Computed values

crystal & symmetry & case & functional & remark & result & experiment \\
\hline
HfTi$_{3}$O$_{8}$ & I$\bar{4}$2m, no. 121 & - & PBEsol & doubtful & average electron effective mass 1.15 mₑ & - \\
HfZr3O8 & P1 & - & SevenNet-0 (machine-learned potential) & - & E$_{form}$ -3.43 eV per atom & - \\
WP & - & film, in (100) orientation,, ≈11-Å-thick layer & LDA & - & lattice constant a 3.212 Å; length of lattice vector b 6.191 Å; ⟨d$_{NN}$⟩ 2.434 Å; separation of the outermost nuclei along the surface normal 10.25 Å & - \\
Sn$_{4}$S$_{5}$Te$_{3}$ & R3m, no. 160 & - & rVV10 & doubtful: it includes the strain energy of another functional's geometry & E$_{form}$ -0.27 eV per atom & - \\
TiTaRu$_{2}$ & P4/mmm, no. 123 & (110) face, 8.7 Å thick layer & PET-MAD-S 1.6 (machine-learned potential) & - & E$_{surf}$ 2.46 J m-2 & - \\
ScGaAl2N4 & P4mm & (110) surface, 10.7 Å film & LDA & - & calculated energy band gap 0.91 eV & - \\
Sn3Se2Te & Immm & - & HSE03 & - & calculated ε(lowest unoccupied) − ε(highest occupied) 0.018 eV & - \\
AlTaO$_{4}$ & C2/m, no. 12 & - & revTPSS & - & calculated energy band gap 4.20 eV & - \\
rocksalt ZrN & - & (001) face, 20.5 Å thick layer & PBEsol & - & WF 2.31 eV & ZrN (Fm-3m): work function = 3.9 eV \\
GeBiSbTe4 & R3m & - & optB88-vdW & - & average electron effective mass 0.17 mₑ & - \\
InAs & - & (110) film, about 13 Å thick, with Sb for the outermost As & HSE06@PBE & - & calculated energy band gap 0.69 eV & - \\
SnGe$_{3}$ & R3m, no. 160 & (11$\bar{2}$0) face, H-terminated 4.2 Å slab & PBE+D3(BJ) & - & calculated energy band gap 1.75 eV & - \\
GaAl$_{2}$P$_{3}$ & I$\bar{4}$m2, no. 119 & (100) face, 7.7 Å thick layer & PBE & - & E$_{surf}$ 0.84 J m-2 & - \\
TiGaCl$_{6}$ & R3, no. 146 & atomically thin sheet, 2 monolayers & rVV10 & - & net magnetic moment μ 0.12 Bohr magnetons per atom & - \\
InAlN$_{2}$ & R$\bar{3}$m, no. 166 & - & PBE & - & isotropic shear modulus μ (Hill approximation) 122.5 GPa; Hill-averaged Young's modulus 304.8 GPa; second-order elastic constant C$_{11}$ 380.3 GPa; second-order elastic constant C$_{12}$ 127.8 GPa; second-order elastic constant C$_{13}$ 81.17 GPa; second-order elastic constant C$_{33}$ 443.8 GPa & - \\
Cu3Sn & P63/mmc & (0001) surface, 6.5 Å film & PBE+D3 & - & calculated energy band gap 0.00 eV & bulk Cu3Sn (Cmcm): band gap = 0 eV (metallic, no gap) \\
Pt3TeSSe4 & Cm & - & r2SCAN & - & density of states within about 0.2 eV of the Fermi energy 0.196 states/eV per atom & - \\
BaSrTiNbO$_{6}$ & F$\bar{4}$3m, no. 216 & - & AM05 & - & density of states within about 0.4 eV of the Fermi energy 0.203 states/eV per atom; Sr$_{2}$TiNbO$_{6}$–Ba$_{2}$TiNbO$_{6}$ mixing energy (I4/m endmembers as reference) 5.123 meV per atom & - \\
Ag$_{4}$Pb$_{2}$SiGeS$_{8}$ & C2, no. 5 & - & PBEsol & doubtful: the cell and its end members may not have kept one structure & Ag$_{2}$PbGeS$_{4}$–Ag$_{2}$PbSiS$_{4}$ mixing energy (Aem2 endmembers as reference) -0.644 meV per atom & - \\
SbSeI & Pnma, no. 62 & - & LDA & doubtful: it includes the strain energy of another functional's geometry & E$_{form}$ -0.48 eV per atom & formation enthalpy = -22.3 kcal/mol (vapour pressure measurement) \\
InGaSb$_{2}$ & P3m1, no. 156 & (11$\bar{2}$0) face, 9.1 Å thick layer & PBE & - & calculated E$_{g}$ (direct) 0.971 eV & bulk Ga0.5In0.5Sb (alloy, F-43m): band gap = 0.34 eV \\
alpha-Ga$_{2}$O$_{3}$ & - & (0001) face, 9.0 Å thick layer & HSE06@PBE & - & calculated energy band gap 4.54 eV & bulk Ga2O3 (α, corundum, R-3c): band gap = 5.1 eV \\
Sr$_{3}$CdIrO$_{6}$ & R$\bar{3}$c, no. 167 & - & r2SCAN & - & maximum local spin moment 0.429 Bohr magnetons & - \\
GeBi2Te4 & R3m & sheet, 1 layer & LDA & - & calculated energy band gap 0.43 eV & bulk GeBi2Te4 (R-3m): band gap = 0.23 eV \\